Simulation summary

Within PBEsol, BiTeS in C2/m is found to have an E_f of -0.2 eV/atom.

monoclinic B2SbAs in #8 ([100] axis strained uniaxially by +3%) was studied in PET-OMAD-S (machine-learned potential), where its mean atomic volume equals 16 A^3/atom.

Within PET-OMAD-S (machine-learned potential), orthorhombic YAsTe in #62 ([001]–[100] shear strain: +4.5%) (remark: doubtful: the cells may differ in a second way, such as a distortion that only some of them made, so their differences needn't come from the stated change) is found to have a strain energy per atom of 3.128 meV per atom and a shear stress of 1.440 GPa.

Within LDA, monoclinic TiMn2Te6 in #12 ([010]–[001] shear strain: +4.5%) is found to have a DOS within ~0.2 eV of E_F of 0.604 states/eV per atom, a spin polarisation in the vicinity of the Fermi level of -46.15 % and a maximum spin magnetic moment on a single atom of 2.653 μB.

tetragonal Pd2Ge in #129 was studied in MS2, where its DOS within ~0.2 eV of E_F equals 0.179 states/eV per atom and its energy difference ΔE with respect to the P-62m phase equals 65.13 meV per atom.

rhombohedral Ca2ReRh3 in #166 was studied in LDA (remark: doubtful: it includes the strain energy of another functional's geometry), where its E_f equals -0.3 eV/atom.

tetragonal TaO2 in #88 was studied in r²SCAN+SOC, where its conduction-band effective mass equals 1.67 mₑ.

tetragonal LaCoZn6 in #123 was studied in r²SCAN (remark: not the ground state), where its DOS within ~0.2 eV of E_F equals 0.533 states/eV per atom, its spin polarisation in the vicinity of the Fermi level equals -9.04 % and its maximum spin magnetic moment on a single atom equals 1.758 μB.

Within PET-OMat-S (machine-learned potential), orthorhombic Ni5Ge in #65 is found to have a lowest zone-center optical phonon frequency (negative if imaginary) of 160.8 cm-1.

Within TASK, Pd3Au3In2 in Pmmm (-1% uniaxial strain along [001]) (remark: doubtful: the k-mesh, or the interpolation on it, may be too coarse) is found to have a DOS within ~0.2 eV of E_F of 0.342 states/eV per atom.

Within LDA, rhombohedral Ge3Bi2Te6 in #166 ([1-100]–[0001] shear strain: +1.8%) is found to have a computed min. direct gap of 0.370 eV. Measurements on unstrained Ge3Bi2Te6 (R-3m) find a band gap of 0.24 eV (0 K).

Within optB88-vdW, rhombohedral In7P5Sb2 in #160 is found to have a mean atomic volume of 30 A^3/atom.

triclinic C19Cr2Fe3O19Sb2 in #2 ([010] axis strained uniaxially by -2%) was studied in r²SCAN, where its computed band gap equals 1.9 eV.

CuInHf2O6 in R3 was studied in TM, where its conduction-band effective mass equals 0.45 mₑ.

L21 MnIr2Ga was studied in r²SCAN, where its DOS within ~0.2 eV of E_F equals 0.581 states/eV per atom, its mean Fermi speed equals 3.489 10⁵ m/s, its spin polarisation in the vicinity of the Fermi level equals 85.95 %, its modulus of rigidity (Hill average) equals 103.0 GPa, its E_Hill equals 270.1 GPa and its single-crystal elastic constant C11 equals 326.7 GPa.

orthorhombic MnFe8Pt2Pd in #38 ([001]–[010] shear strain: +6.75%) was studied in r²SCAN (remark: not the ground state; doubtful: the cells may differ in a second way, such as a distortion that only some of them made, so their differences needn't come from the stated change), where its DOS within ~0.4 eV of E_F equals 0.667 states/eV per atom.

Within r²SCAN+D3(BJ), InTe2 in Cmcm (remark: doubtful: it relaxed to a cell whose proportions differ from the given one's by over 8%) is found to have a DOS within ~0.2 eV of E_F of 0.190 states/eV per atom.

Within PBEsol, cubic Cs2PtF6 in #225 is found to have a computed min. direct gap of 2.711 eV.

Within HSE06+BSE, monoclinic RbSeO2F in #11 is found to have an E_b (lowest direct exciton) of 2.616 eV and a first bright exciton energy E_X of 2.274 eV.

rhombohedral InGaN2 in #166 was studied in HSE06, where its mean atomic volume equals 11 A^3/atom.

tetragonal V3Cr2 in #139 was studied in RPA@r²SCAN, where its E_f equals 0.0 eV/atom.

tetragonal Ba7Bi3S2 in #139 was studied in SevenNet-l3i5 (machine-learned potential), where its modulus of rigidity (Hill average) equals 11.65 GPa, its E_Hill equals 30.91 GPa, its single-crystal elastic constant C11 equals 61.71 GPa, its single-crystal elastic constant C12 equals 20.00 GPa, its single-crystal elastic constant C13 equals 14.87 GPa and its single-crystal elastic constant C33 equals 47.84 GPa.

Within PBEsol, CaTiF5 in Immm (remark: not the ground state; doubtful: it relaxed to a cell whose proportions differ from the given one's by over 8%) is found to have a computed band gap of 0.1 eV.

monoclinic InCrO2 in #12 (+0.75% equibiaxial strain in (010)) was studied in PBEsol, where its computed band gap equals 0.0 eV.

Within r²SCAN, monoclinic Hf4ZrTi3O4 in #8 (+0.8% equibiaxial strain in (010)) is found to have a distance from O to its farthest first-shell neighbor of 2.352 angstrom and an out-of-plane strain normal to (010) of -0.493 %.

Within LDA+U, Cs2FeBrF6 in I4/mmm (+1.2% uniaxial strain along [110]) is found to have a magnetic moment per atom of 0.5 μB per atom.

Li2MgCdN2 in R3m was studied in PET-OMat-S (machine-learned potential), where its K_0 equals 93 GPa.

triclinic C24H16F4I2N2 in #2 ([010] axis strained uniaxially by +1.2%) was studied in HSE06+D3(BJ) (remark: doubtful), where its conduction-band effective mass equals 5.48 mₑ.

NbO2 in I41/amd (+3% biaxial strain in the (001) plane) was studied in r²SCAN (remark: doubtful), where its strain energy per atom equals 41.66 meV per atom.

Within HISS, hexagonal CaIrO3 in #182 (under biaxial strain of +1.5% in the (0001) plane, other dimensions fixed) is found to have a DOS within ~0.2 eV of E_F of 0.384 states/eV per atom, a strain energy per atom of 4.479 meV per atom and a mean in-plane stress σ_∥ (positive = tensile) of 3.402 GPa.

Within HSE06, orthorhombic CsRbAg2SSe in #38 is found to have a computed min. direct gap of 2.667 eV.

C8H10N2O6 in P1 was studied in r²SCAN+D3(BJ), where its length of lattice vector a equals 4.832 angstrom, its cell parameter along the b axis equals 5.325 angstrom, its cell length c equals 9.414 angstrom, its density ρ equals 1.643 g/cc, its average distance from each atom to its closest neighbor equals 1.101 angstrom and its minimum first-shell coordination distance d_min of H equals 0.979 angstrom. In the lab, it shows a = 4.918, b = 5.49, c = 9.532 Å (293 K, X-ray diffraction, on the paper's own axes).